DFT results

DFT-r2SCAN run on C40 vanadium disilicide [P6_422] (remark: the magnetic order is undecided) finished: largest local moment = 0.18 μ_B, magnetization = 0.06 T, absolute value of the spin polarization at EF = 16 %, energy advantage of parallel spin alignment over the best alternative arrangement = 1 meV per magnetic atom
the study of adsorption in HSE06+D4 (starting from r2SCAN's structures) run on La3HgN [C2/m], (20-1) surface finished: energy of adsorption of hydrogen from D4-corrected HSE06 = -1.02 eV
BEEF-vdW, on RPBE's structures run on ordered Hf0.25Ti0.75 [P6_3/mmc], (0001) facet finished: adsorption energy ΔE_H calculated with the BEEF-vdW functional = -0.99 eV
DFT-r2SCAN run on La-Cu compound LaCu4 [I-4m2] finished: mean atomic volume = 16.6 Å³/atom; vs measured: volume 16.92 Å³/atom (diffraction)
r2SCAN+U run on copper niobium oxide (Cu3Nb2O8) [P-1] finished: E_form = -1.98 eV atom⁻¹
r2SCAN+rVV10 run on beryllium cadmium tin arsenide (BeCdSn2As4) [I-42m] finished: ρ = 5.53 g/cm^3, energy above the convex hull of competing phases = 10 meV/atom, cohesive energy = 3.26 eV atom⁻¹
DFT-r2SCAN run on Nd2Ga2Te [R-3m], (01-15) surface finished: γ_surf = 0.81 J/m²
a search for surface states (r2SCAN) run on calcite-type AlBO3 [R-3c] finished: theoretical intrusion of empty surface bands into the bulk gap = 0.45 eV, theoretical energy by which filled surface states extend into the bandgap = 0.52 eV, theoretical total in-gap energy width of surface states = 0.96 eV